Task: estimate the HSE06 hybrid DFT result for Al3GaSb2Bi2 (space group Fmm2) (uniaxially strained by -2% along [010]).
Answer: calculated VBM–CBM gap 0.7 eV

Task: estimate the HSE06 hybrid DFT result for alpha-Bi2O3 (space group P21/c) (at 10 GPa).
Answer: calculated VBM–CBM gap 3.0 eV
In experiments on Bi2O3 (P21/c) at ambient pressure, the band gap is 2.9 eV.

Task: estimate the r2SCAN+SOC result for AlZn2Ag4 (space group Cmmm).
Answer: calculated VBM–CBM gap 0.0 eV

Task: estimate the HSE06 hybrid DFT result for HgCdZn2S3Se (space group Pm) (+1.2% (001) biaxial strain).
Answer: calculated VBM–CBM gap 1.5 eV

Q: What does DFT (PBEsol) give for TiSc2N2 (space group Immm) (in the unit cell of Sc2ZrN2)?
A: The calculated VBM–CBM gap is 0.0 eV.

Task: estimate the B3LYP result for CdZnSeTe (space group P3m1) (-1.5% biaxial strain in the (0001) plane).
Answer: calculated VBM–CBM gap 1.2 eV

Q: What does MVS give for GaNaS2 (space group I-42d) (in the unit cell of AgGaS2)?
A: The calculated VBM–CBM gap is 4.4 eV.

Task: estimate the HSE12s result for NiTaHfSi3 (space group Amm2).
Answer: calculated VBM–CBM gap 0.0 eV

Task: estimate the optB86b-vdW result for CoCrTa2 (space group I4/mmm).
Answer: calculated VBM–CBM gap 0.0 eV

Q: What does WC give for Zr3La (space group P4/mmm)?
A: The calculated VBM–CBM gap is 0.0 eV.

Task: estimate the HSE06 hybrid DFT result for Cu3Mg3Ge (space group R-3m).
Answer: calculated VBM–CBM gap 0.0 eV

Q: What does HSE06 hybrid DFT give for Pt2Hf (space group I4/mmm)?
A: The calculated VBM–CBM gap is 0.0 eV.

Q: What does DFT (PBEsol) give for Al2AuTi3 (space group P4/mmm)?
A: The calculated VBM–CBM gap is 0.0 eV.

Task: estimate the GW (G0W0 from HSE06) result for β-GaSe (space group P63/mmc).
Answer: calculated VBM–CBM gap 2.3 eV
Experimentally, GaSe (P63/mmc) has a band gap of 1.98 eV (295 K, optical absorption).

Q: What does HSE12s give for SnGa2Te4 (space group C2/m) (in the unit cell of Ga2GeTe4)?
A: The calculated VBM–CBM gap is 0.0 eV.

Q: What does HSE06 hybrid DFT give for Al2BaPo4 (space group I422)?
A: The calculated VBM–CBM gap is 1.6 eV.

Task: estimate the CAM-B3LYP result for YO2 (space group C2/m) (on the lattice of LaO2).
Answer: calculated VBM–CBM gap 8.3 eV

Q: What does HSE06 hybrid DFT give for Cd2Rh3Sb (space group P-3m1)?
A: The calculated VBM–CBM gap is 0.0 eV.

Task: estimate the r2SCAN+D3(BJ) result for HfSe2IBr (space group C2).
Answer: calculated VBM–CBM gap 1.5 eV

Task: estimate the DD-r2SCANH+SOC result for Y3GaO6 (space group Cmc21) (at 12 GPa).
Answer: calculated VBM–CBM gap 6.9 eV
In the lab, Y3GaO6 (Cmc21) at ambient pressure shows a band gap of 5.49 eV (powder, UV-visible absorption).

Q: What does PBEsol+SOC give for ZnRhTi (space group P4mm)?
A: The calculated VBM–CBM gap is 0.0 eV.

Q: What does HSEsol give for SrCaO2 (space group I41/amd) (-1.5% uniaxial strain along [110])?
A: The calculated VBM–CBM gap is 4.9 eV.

Task: estimate the HSE06 hybrid DFT result for Ti3GeO8 (space group C222).
Answer: calculated VBM–CBM gap 3.9 eV

Task: estimate the HSE06 hybrid DFT result for ScPdCuZn (space group F-43m).
Answer: calculated VBM–CBM gap 0.0 eV

Task: estimate the HSE06 hybrid DFT result for TiO2-B.
Answer: calculated VBM–CBM gap 4.3 eV
Experiment gives TiO2 (C2/m) a band gap of 3.0 eV (TiO2 (B), n-type).

Task: estimate the DFT (PBEsol) result for B2 AlRh (-2% (111) biaxial strain).
Answer: calculated VBM–CBM gap 0.0 eV

Task: estimate the r2SCAN meta-GGA result for Ga2CoNb (space group P4/mmm) (uniaxially strained by -3% along [100]).
Answer: calculated VBM–CBM gap 0.0 eV

Q: What does HSE06 hybrid DFT give for SnPbBa2Se3S (space group Pm) (uniaxially strained by -1% along [001])?
A: The calculated VBM–CBM gap is 1.8 eV.

Q: What does WC give for FeCu2SiSe4 (space group Fmm2) (remark: doubtful: the gap is so narrow that the bands may be crossed or inverted)?
A: The calculated VBM–CBM gap is 0.1 eV.

Task: estimate the HSE06 hybrid DFT result for Y2GeSe (space group R-3m).
Answer: calculated VBM–CBM gap 0.0 eV

Q: What does GLLB-SC give for AlBN2 (space group P3m1)?
A: The calculated VBM–CBM gap is 7.0 eV.

Task: estimate the DFT (PBEsol) result for NiSi2 (space group Fm-3m) (+2% (001) biaxial strain, out-of-plane dimension fixed).
Answer: calculated VBM–CBM gap 0.0 eV